First-principles data

* Ca3Ni2Zn2Si4 (P-3m1): PBE net magnetic moment μ 0.00 μB/atom
* Ge$_{3}$Si$_{3}$N$_{8}$ (Pm, #6), uniaxial [010] strain of -1.5%: PBEsol conduction-band effective mass 0.39 m0
* Cd$_{5}$HgZn$_{2}$Se$_{8}$ (P3m1, #156), uniaxial [0001] strain of +2%: SevenNet-l3i5+D3(BJ) (machine-learned potential) average volume per atom 27.5 Å³ per atom
* FePd$_{2}$PtNi$_{4}$ (P4mm, #99), uniaxial [001] strain of +2.25%: MACE-MPA-0 (machine-learned potential) average volume per atom 13.0 Å³ per atom
* NbRuCo$_{2}$ (Pmm2, #25): r2SCAN near-Fermi-level density of states (DOS, window half-width ≈ 0.4 eV) 0.927 states/eV per atom
* WMoSi$_{4}$ (P2, #3), ε$_{biax}$ = -1% in the (001) plane: PBEsol distance from Si to its farthest first-shell neighbor 2.688 Å, (001) out-of-plane strain 0.532 %
* SbNb$_{2}$PO$_{10}$ (Pm, #6): PET-OMAD-S (machine-learned potential) lowest optical phonon frequency at Γ (imaginary shown as negative) -223.0 cm-1
* ZnSnO2 (Pm), at 8 GPa: r2SCAN distance from Sn to its farthest first-shell neighbor 2.240 Å, (V − V$_{0}$)/V$_{0}$ -11.80 %
* BN, free-standing 2D crystal: SevenNet-0 (machine-learned potential) average two-dimensional elastic modulus E$_{2D}$ 198.2 N/m
* Ga$_{4}$TeSe$_{2}$S (R3m, #160), ε$_{biax}$ = -1.2% in the (0001) plane: PBE+D3(BJ) (0001) out-of-plane strain 0.814 %
* MnS (P6$_{3}$/mmc, #194): r2SCAN+rVV10 largest atomic spin magnetic moment 4.220 Bohr magnetons [experiment: MnS (α, Fm-3m): ordered moment 5 μB (for Mn, 4.2 K)]
* In$_{3}$GaP$_{2}$As$_{2}$ (Cm, #8), uniaxial [010] strain of -0.5%: HSE06@PBE theoretical band-gap energy 0.84 eV
* Cs$_{2}$PbSnI$_{6}$ (P4/m, #83), pressure: 2 GPa: LDA theoretical lowest direct bandgap 0.258 eV [experiment: Cs2PbSnI6 (alloy, Pnma): band gap 1.35 eV (film, optical absorption onset)]
* Al$_{8}$P$_{3}$As$_{5}$ (Cm, #8), Cm-ordered, unlike-pair fraction 46%: r2SCAN (remark: doubtful: it includes the strain energy of another functional's geometry) formation energy -0.67 eV per atom
* CaCuAlSb2 (P3m1), +1.5% biaxial strain in the (0001) plane, other dimensions held: r2SCAN near-Fermi-level density of states (DOS, window half-width ≈ 0.2 eV) 0.057 states/eV per atom
* HfRh$_{3}$ (Pm-3m, #221), ε$_{biax}$ = -2.4% in the (001) plane: SevenNet-l3i5 (machine-learned potential) lowest optical phonon frequency at Γ (imaginary shown as negative) 88.86 cm-1
* TiGeSi$_{2}$O$_{8}$ (Immm, #71), (100) biaxial strain, ε$_{∥}$ = +2%, ε$_{⊥}$ = 0: rSCAN hole eff. mass (directional harmonic avg.) 1.606 m0, strain energy 11.67 meV/atom, mean in-plane stress σ$_{∥}$ (positive = tensile) 10.54 GPa
* MoAs$_{2}$ (C2/m, #12): LDA theoretical band-gap energy 0.00 eV [experiment: band gap 0 eV (a metal, no gap)]
* cubic BaZrO$_{3}$ (Pm-3m, #221), initialized in the R3m phase: r2SCAN (remark: without LO-TO splitting) highest phonon wavenumber at q = 0 (without LO–TO splitting) 496 cm-1 [experiment: highest zone-centre phonon 516 cm⁻¹ (cubic perovskite, single crystal, infrared reflectivity with Kramers-Kronig analysis)]
* ScGaN$_{2}$ (Fd-3m, #227): PBEsol average volume per atom 10.3 Å³ per atom
* BaYAgCuO$_{5}$ (P4mm, #99), ε$_{biax}$ = +1% in the (001) plane: SCAN theoretical band-gap energy 0.00 eV
* ScInGaN3 (P3m1): PET-MAD-S 1.6 (machine-learned potential) (remark: without LO-TO splitting) highest phonon wavenumber at q = 0 (without LO–TO splitting) 681 cm-1
* Nowotny–Juza LiZnP: GW (G0W0@PBEsol) theoretical lowest direct bandgap 2.409 eV
* TiTaO$_{4}$ (Cmmm, #65), uniaxial [010] strain of -1%: PBE distance from Ti to its farthest first-shell neighbor 2.026 Å, average strain perpendicular to the loading direction 0.193 %
* Sb$_{10}$Te$_{3}$ (R-3m, #166), ε$_{biax}$ = +3% in the (0001) plane: PBEsol average volume per atom 31.3 Å³ per atom [experiment: unstrained Sb10Te3 (R-3m): volume 30.84 Å³/atom (293 K, diffraction)]
* α-GeTe (R3m, #160), ε$_{biax}$ = -1% in the (0001) plane: PBEsol lattice constant a 4.114 Å, lattice constant c 10.52 Å, mass density 6.466 g cm⁻³, average nearest-neighbor distance 2.817 Å, minimum first-shell distance around Te 2.817 Å, distance from Te to its farthest first-shell neighbor 3.101 Å [experiment: unstrained GeTe (R3m): a = 4.163 Å (powder X-ray diffraction), density 6.2 g/cm³ (approximate)]
* ScLuTa$_{2}$O$_{8}$ (P2, #3): PBE (remark: doubtful) conduction-band effective mass 1.92 m0
* Nd2Ni12P7 (P-6): PBE formation energy -0.75 eV per atom
* 1T-PtSe$_{2}$ (P-3m1, #164), pressure: 3 GPa: PBE+D3(BJ) average volume per atom 19.0 Å³ per atom [experiment: PtSe2 (P-3m1) at ambient pressure: volume 20.18 Å³/atom (diffraction)]
* SnS, free-standing 2D crystal, ε$_{biax}$ = +1.5% in plane: r2SCAN (remark: doubtful: it relaxed to a cell whose proportions differ from the given one's by over 8%) conduction-band effective mass 0.29 m0
* ScAgTi2O6 (I-42m): PBEsol formation energy -2.67 eV per atom
* Sr$_{2}$TiNbO$_{6}$ (Fm-3m, #225): MACE-MPA-0 (machine-learned potential) lowest optical phonon frequency at Γ (imaginary shown as negative) -94.25 cm-1